CuPd5 (Cmmm), +1.5% biaxial strain in the (001) plane
functional: PET-OMAD-S (machine-learned potential)
volume: 14.2 Å³/atom

kesterite SnZnCu2S4, +2.4% biaxial strain in the (110) plane
functional: HSE06
volume: 20.8 Å³/atom
experiment: unstrained SnZnCu2S4 (I-4): volume 20.02 Å³/atom (293 K, diffraction)

VCo3 (P63/mmc), -3% biaxial strain in the (10-10) plane
functional: MEAM (force field)
volume: 10.9 Å³/atom
experiment: unstrained VCo3 (P6/mmm): volume 11.21 Å³/atom (diffraction)

Bi2GaTi3Zr3 (P-62m), +1.6% biaxial strain in the (0001) plane
functional: r2SCAN
volume: 21.1 Å³/atom

IrTi2WO8 (Cmm2), -0.75% uniaxial strain along [001]
functional: r2SCAN
volume: 10.8 Å³/atom

BSeS (P-1)
functional: rVV10
volume: 22.6 Å³/atom

C15H10O2 (P-1), at 1 GPa
functional: HSE06+D3(BJ)
volume: 8.8 Å³/atom
experiment: C15H10O2 (P-1) at ambient pressure: volume 9.78 Å³/atom (296 K, diffraction)

Rh2YP2 (P4/nmm), -1% uniaxial strain along [001]
functional: r2SCAN
volume: 15.8 Å³/atom